First-principles data

Q: What does HISS give for Zr$_3$S$_2$Se$_4$ (#164) (+2% biaxial strain in the (0001) plane, other dimensions held)?
A: The computed band-gap energy is 1.57 eV.

Task: estimate the GFN1-xTB (tight binding) result for rocksalt indium monoarsenide (#225) (+1% biaxial strain in the (001) plane).
Answer: wavenumber of the lowest-lying optical phonon at the Brillouin zone centre (negative if imaginary) 191.8 cm⁻¹

Task: estimate the DFT (LDA) result for Ru$_2$Co$_2$Ni (#10).
Answer: near-Fermi-level density of states (DOS, window half-width ≈ 0.2 eV) 1.353 states/eV per atom, spin polarisation near the Fermi level -27.66 % and largest single-site spin moment (m$_{max}$) 1.691 μ_B

Task: estimate the WC result for ZnYScAl (#216).
Answer: near-Fermi-level density of states (DOS, window half-width ≈ 0.2 eV) 0.639 states/eV per atom and mean carrier speed at the Fermi energy 3.427 10⁵ m/s

Q: What does DFT (LDA) give for tetragonal iron disilicide (-2.4% biaxial strain in the (001) plane) (remark: without LO-TO splitting)?
A: The highest Γ-point phonon frequency is 559 cm⁻¹.

Task: estimate the MEAM (force field) result for A15 elemental iron (#223) (+2.4% biaxial strain in the (001) plane).
Answer: volume 12.4 Å³ per atom
When unstrained Fe (Im-3m) is measured, the volume is 11.84 Å³/atom (diffraction).

Q: What does DFT-PBEsol give for PdRh$_2$Pt (#119)?
A: The near-Fermi-level density of states (DOS, window half-width ≈ 0.2 eV) is 1.659 states/eV per atom, the mean carrier speed at the Fermi energy is 3.277 10⁵ m/s, the Hill-averaged shear modulus G$_H$ is 116.6 GPa, the E$_{VRH}$ is 306.0 GPa, the elastic constant C$_{11}$ is 388.7 GPa and the elastic constant C$_{12}$ is 214.4 GPa.

Q: What does DFT-PBEsol give for MgZnCd$_2$Te$_4$ (#38)?
A: The CBM effective mass is 0.09 m0.

Q: What does DFT-PBEsol give for K$_2$CdSnS$_4$ (#5) (+1.6% uniaxial strain along [010], other dimensions held)?
A: The computed band-gap energy is 1.89 eV.
Experimentally, unstrained K2CdSnS4 (monoclinic) has a band gap of 2.2 eV.

Task: estimate the DFT-r2SCAN result for InHfIr$_2$ (#139).
Answer: density 16.70 g/cm^3, mean nearest-neighbour distance 2.816 angstrom and avg. distance from In to its 8 NNs 2.816 angstrom

Q: What does DFT-PBEsol give for KLiSe (P-6m2)?
A: The wavenumber of the lowest-lying optical phonon at the Brillouin zone centre (negative if imaginary) is 105.9 cm⁻¹, the orientationally averaged electronic relative permittivity ε$_r$,∞ is 3.976, the mean κ$_{lat}$ (T = 300 K) is 2.378 W/(m·K), the lattice thermal conductivity perpendicular to the c axis at 300 K is 2.808 W/(m·K), the c-axis component of the lattice thermal conductivity tensor at 300 K is 1.518 W/(m·K) and the average lattice thermal conductivity of the isotopically pure crystal at 300 K is 2.467 W/(m·K).

Q: What does r2SCAN+rVV10 give for Ni4GaGe3 (Im-3m)?
A: The near-Fermi-level density of states (DOS, window half-width ≈ 0.2 eV) is 0.364 states/eV per atom.